First-principles data

Q: What does Tersoff (force field) give for GeSi2 in P-3m1 (at 1.5 GPa)?
A: The volume is 20.5 Å³/atom.

Q: What does r2SCAN0 give for AsNb2Sb2Ta in Imm2?
A: The volume is 19.6 Å³/atom.

Task: estimate the HSE06 result for InNaSTe in Cc.
Answer: volume 32.1 Å³/atom

Q: What does r2SCAN give for Ga4AlP3As2 in R3m?
A: The volume is 21.3 Å³/atom.

Task: estimate the HISS result for Au2MgMnN2Ni4 in I4/mmm (remark: not the ground state; doubtful).
Answer: volume 12.1 Å³/atom

Task: estimate the PET-OMAD-S (machine-learned potential) result for In5N3As2 in C2.
Answer: volume 19.7 Å³/atom

Task: estimate the r2SCAN result for Cd2Se3Zn in I-4m2.
Answer: volume 26.7 Å³/atom

Q: What does WC give for HKNaP in P3m1?
A: The volume is 22.4 Å³/atom.

Task: estimate the PBEsol result for SiTaZr in I4/mmm (remark: doubtful: it relaxed to a cell whose proportions differ from the given one's by over 8%).
Answer: volume 17.2 Å³/atom

Q: What does r2SCAN give for MgNb2Ni3 in P4/mmm?
A: The volume is 13.9 Å³/atom.

Q: What does LAK give for B2NP in P-4m2 (+1.6% biaxial strain in the (001) plane)?
A: The volume is 9.1 Å³/atom.

Task: estimate the PBEsol result for C3Nb2TaW3 in P3m1.
Answer: volume 13.0 Å³/atom

Q: What does PET-MAD-S 1.6+D3(BJ) (machine-learned potential) give for Cs2KRbSSe in I2_12_12_1?
A: The volume is 42.4 Å³/atom.

Q: What does HSE06 give for As2Au3KNa2 in R-3m?
A: The volume is 24.6 Å³/atom.

Q: What does PBEsol give for wurtzite indium arsenide (-1% uniaxial strain along [11-20])?
A: The volume is 27.9 Å³/atom.
When unstrained InAs (F-43m) is measured, the volume is 27.79 Å³/atom (diffraction).

Q: What does HSE06 give for Cd4HgSeTe4 in I-4 (-1.2% uniaxial strain along [110])?
A: The volume is 33.9 Å³/atom.